- Sn7C in Pm: optB88-vdW (remark: doubtful: it includes the strain energy of another functional's geometry) formation energy per atom 0.41 eV per atom
- 8H-CSi: CHGNet 0.3.0 (machine-learned potential) mean atomic volume 10.5 Å³ per atom [experiment: volume 10.34 Å³/atom (8-layer polytype, diffraction)]
- zincblende OZn: HSE06 theoretical minimum vertical band gap 2.388 eV, median optical transition energy E_med 9.126 eV [experiment: band gap 3.27 eV (zinc blende)]
- CH7N7O4 in Pc: HSE06+D3 mean atomic volume 9.1 Å³ per atom [experiment: volume 9.59 Å³/atom (293 K, diffraction)]
- Al₂S₃ in #109, with the lattice vectors of Al₂Se₃: r2SCAN bulk modulus 22 GPa
- CsCl-type InPd, (110)-plane biaxial strain: +3.6%: PET-OMat-S (machine-learned potential) mean atomic volume 18.7 Å³ per atom
- Hg₃S₆Te₂Zn₅ in #156, +0.5% axial strain in the [0001] direction: MACE-MPA-0 (machine-learned potential) total energy per atom referenced to zero strain 0.152 meV per atom, uniaxial stress (+ tensile, − compressive) 0.391 GPa
- SSn in #186, under 1.5 GPa pressure: PET-MAD-S 1.6 (machine-learned potential) enthalpy referenced to the rock salt (B1) polymorph 176.4 meV per atom